With HSE06+D3, we obtain for a two-dimensional crystal of HfNAt [No. 59] (2 monolayers) a cleaving energy of 0.20 J m⁻².

With HSE06+D3(BJ), we obtain for the Te_S defect (site 2 of 2) in 4H-SnS2 [No. 186] (1 out of 16) a computed max. energy gap near EF of 1.291 eV and a computed HOMO-LUMO energy gap ΔEHL of 1.291 eV. Experiment gives undoped SnS2 (4-layer polytype, P63mc) a band gap of 2.22 eV (optical absorption).

With rev-vdW-DF2, we obtain for a (100)-cut slab of RuTi2Si2 (thickness ≈ 9 Å, indices referred to the ordered cell) a vacuum work function of 4.52 eV.

Calculations on TiWMo2Se4Te4 [Cm] with rev-vdW-DF2 yield a volume of 23.2 Å³ per atom.

With TASK, we obtain for the W_Nb defect in half-Heusler CoNbGe (1 out of 8) (remark: doubtful: the moment doesn't fit the electron count, so bands are partly filled on this k-mesh) a total spin moment per cell of 0.556 μB and a maximum site-projected spin moment of 0.096 μB.

Calculations on the Se_S defect (site 3 of 6) in Zn3Cd2MgS6 [No. 156] (1 out of 24) with r2SCAN yield a unit-cell edge length a of 3.951 Å, a lattice parameter c of 19.58 Å, an average distance from the dopant site to its 4 nearest neighbors of 2.538 Å and a per-atom volume change ΔV/V0 of 0.584 %.

Calculations on Rh2CoSe2S2 [No. 74] with HSE06 yield an electronic density of states near the Fermi level (within about 0.4 eV) of 0.472 states/eV per atom.

With HSE06, we obtain for a neutral Pt interstitial in La2Pt3NiAl4 [P-4m2] (30-atom cell) an electronic density of states near the Fermi level (within about 0.4 eV) of 0.521 states/eV per atom.

Calculations on Pd4InSb3 [No. 44] with r2SCAN yield a ΘD (elastic) of 231.0 K.

Calculations on the As_Si defect in Sn3Zr5Si [No. 193] (1 out of 4) with r2SCAN yield a substitutional energy of -0.81 eV.

Calculations on a (110)-oriented AgPt surface [No. 129] (5.9 Å slab) with r2SCAN yield an electronic density of states near the Fermi level (within about 0.2 eV) of 0.714 states/eV per atom.

With r2SCAN, we obtain for RhMo3 [No. 223] a volume of 15.3 Å³ per atom.

With PBEsol, we obtain for a neutral Al-on-Hf antisite (next to 3 Al, 12 Mn and 1 Nb) in Hf2NbMn8Al [P3m1] (36-atom cell) an electronic density of states near the Fermi level (within about 0.4 eV) of 1.203 states/eV per atom, a spin polarization ratio near the Fermi energy of 3.48 %, a total spin moment per cell of 3.044 μB and a maximum site-projected spin moment of 0.701 μB.

Calculations on the Al_Zn defect in Zn2Ag2Au3 [No. 12] (1 out of 8) with PBEsol yield a substitutional energy of -0.39 eV.

With HSE12, we obtain for CuSc3O [No. 63] an electronic density of states near the Fermi level (within about 0.4 eV) of 0.527 states/eV per atom.

With PBEsol, we obtain for the As_Si defect in IrMoSi [No. 62] (1 out of 8) a substitutional energy of 1.25 eV.